In the lab, K2SiF6 (Fm-3m) shows an optical gap of 9.6 eV (powder, 7.3 K, exciton peak in synchrotron VUV luminescence excitation spectrum). According to r²SCAN, cubic KSF has a calculated smallest direct gap of 8.631 eV.

According to HSE06@PBE, an atomically thin sheet of ordered InTe₀.₅Se₀.₅ has a calculated smallest direct gap of 1.720 eV.

According to PBEsol, BC8 germanium (at 2.5 GPa) has a density of states within about 0.2 eV of the Fermi level of 0.208 states/eV per atom.

At the PBE level, tetragonal lanthanum oxide chloride (remark: without LO-TO splitting) shows a highest zone-center phonon frequency of 448 cm-1.